Computed values

| crystal | space group | system | functional | calculated smallest valence-to-conduction band gap at the same k-point [eV] | observed |
|---|---|---|---|---|---|
| zinc-blende AlP | - | +1% uniaxial strain along [111] | B3LYP | 4.531 | unstrained AlP (F-43m): smallest direct gap = 3.62 eV (experimental value from Madelung's handbook) |
| Li2S | Fm-3m | on the lattice of Li2Se | HSE06@PBE | 4.603 | - |
| rock-salt BaO | Fm-3m | - | DFT-LDA | 1.733 | smallest direct gap = 3.98 eV (NaCl type, single crystal, 2 K, direct gap at X point) |
| gahnite (ZnAl2O4) | - | - | rSCAN | 4.721 | - |
| trigonal AlBP2 | P3m1, No. 156 | +1.5% uniaxial strain along [1-100] | HSE06 hybrid DFT | 1.935 | - |
| KAs4O6I | P6/mmm | - | DFT-LDA | 2.860 | - |
| double perovskite Ba2MgWO6 | Fm-3m, No. 225 | at 10 GPa | GGA-PBEsol | 3.023 | - |
| alpha-CaF2 | - | -3% biaxial strain in the (001) plane, other dimensions held | DFT-LDA | 7.562 | unstrained CaF2 (Fm-3m): smallest direct gap = 12.1 eV (far-UV reflectance) |
| β-cristobalite SiO2 | I-42d, No. 122 | +3% biaxial strain in the (001) plane | GGA-PBE | 5.720 | unstrained SiO2 (P42/mnm): optical gap = 8.75 eV (single crystal, 290 K, optical absorption threshold) |
| zinc-blende BP | - | +1.5% uniaxial strain along [111] | HSE06@PBE | 4.054 | BP (F-43m): smallest direct gap = 4.25 eV (film, photo- and electroreflectance) |
| delafossite AgInO2 | R-3m | - | SCAN | 1.475 | smallest direct gap = 3.0 eV (3-layer polytype, powder, diffuse reflectance) |
| AgI | F-43m | - | GFN1-xTB (tight binding) | 2.671 | band gap = 2.8 eV (zincblende) |
| rock-salt SrO | Fm-3m, No. 225 | +1.5% biaxial strain in the (001) plane | GLLB-SC | 6.907 | unstrained SrO (NaCl structure, Fm-3m): smallest direct gap = 5.79 eV (2 K, at X) |
| InAl2PAs2 | P3m1 | - | HSE06@PBE | 1.703 | - |
| ZnO | F-43m | +2.4% biaxial strain in the (001) plane | HSE06@PBE | 2.336 | unstrained ZnO (zinc blende, F-43m): band gap = 3.27 eV |
| cubic cesium potassium antimonide (CsK2Sb) | Fm-3m, No. 225 | at 6 GPa | DFT-LDA | 1.216 | CsK2Sb (cubic, AlCu2Mn type, Fm-3m): band gap = 1.0 eV (p-type) |